Crystal, Symmetry, System, experimental value, Theory, Remark, Result
chalcopyrite magnesium silicon nitride, -, "uniaxial strain ∥ [110]: +3%, transverse dimensions constant", "unstrained MgSiN2 (wurtzite-derived orthorhombic, Pna21): highest zone-centre phonon 1026 cm⁻¹ (powder, Raman)", PET-OMAD-S+D3(BJ) (machine-learned potential), without LO-TO splitting, highest zone-center phonon 848 cm⁻¹
3C-silicon carbide, -, shear strain of +2.4% between the [001] and [110] directions, "unstrained SiC (3C, F-43m): hole mass 0.45 m_e", GFN1-xTB (tight binding), -, hole mass (harmonic mean over directions) 0.756 m_e; energy relative to the unstrained cell 3.600 meV/atom; shear stress 4.249 GPa
ZnMg6O7, "R-3m, no. 166", "(11-20) biaxial strain, ε = -0.5%", -, PBE, -, lattice constant c 51.37 Å; density 3.996 g/cm³; mean distance to the nearest neighbour 2.115 Å; shortest distance from O to its first shell of neighbours 2.101 Å; longest distance from O to its first shell of neighbours 2.161 Å; strain normal to the (11-20) plane 0.240 %
CrTiWN3, P3m1, -, -, PET-OMat-S (machine-learned potential), -, volume 10 Å³ per atom